Computed values

When the (001) surface of erbium iridium phosphide ErIrP [Pnma] is calculated with r²SCAN, the vacuum work function is 3.87 eV. When orthorhombic yttrium indium oxide is calculated with HSE, the calculated smallest direct gap is 4.28 eV and the calculated SOC-corrected band gap is 4.27 eV. Experiment gives YInO3 (P63cm) a band gap of 3.8 eV (powder, diffuse reflectance edge). When the (011̄5) surface of nickel gallium germanide Ni₂GaGe₃ [R3m] (spin polarization neglected) is calculated with r²SCAN, the surface energy γ is 1.04 J m⁻². When Zr₂AlC MAX phase [P6₃/mmc] is calculated with r2SCANh, the magnetic moment per atom is 0.00 μB per atom. We ran HSE on Cl18 K2 Nb5 Sr1 Ta1 [P1] and found that its magnetic moment per atom is 0.00 μB per atom. We ran r²SCAN on the (112) surface of platinum zinc phosphide Pt₅ZnP [P4/mmm] and found that its surface energy γ is 1.57 J m⁻². When N4 O2 Ti9 [P3̄c1] is calculated with r²SCAN, the magnetic moment per atom is 0.00 μB per atom. We ran r²SCAN on intermetallic Nb₃Ga₂ [P4/mbm] (spin polarization neglected) and found that its mass density is 8.30 g/cm3, its atomisation energy per atom is 5.44 eV/atom and its DOS(EF) is 0.367 per eV per atom.